Si3O4 [P21/c] by rVV10 -> V/N 10.3 Å^3/atom
monoclinic zirconia [P2$_1$/c], at 10 GPa by PET-OMAD-S (machine-learned potential) -> V/N 10.8 Å^3/atom [lab value: ZrO2 (P21/c) at ambient pressure: volume 11.74 Å³/atom (diffraction)]
calcium zinc oxysulfide (CaZnOS) [P6$_3$mc], +1.5% uniaxial strain along [11-20] by MACE-MPA-0 (machine-learned potential) -> V/N 17.8 Å^3/atom
TiNb$_2$Ru$_5$Al$_2$ intermetallic [P4/mmm] by PBEsol -> V/N 14.3 Å^3/atom
Ba$_5$La intermetallic [P4/mmm] by PET-MAD-S 1.6 (machine-learned potential) -> V/N 56.4 Å^3/atom
MoPd$_4$ intermetallic [R-3m], -0.75% biaxial strain in the (0001) plane by MEAM (force field) -> V/N 14.8 Å^3/atom
W$_2$MoC$_2$Si [Amm2] by r2SCAN -> V/N 12.2 Å^3/atom
zirconium tin oxide ZrSn$_2$O$_6$ [P-31m] by rigid-ion Morse (force field) -> V/N 12.1 Å^3/atom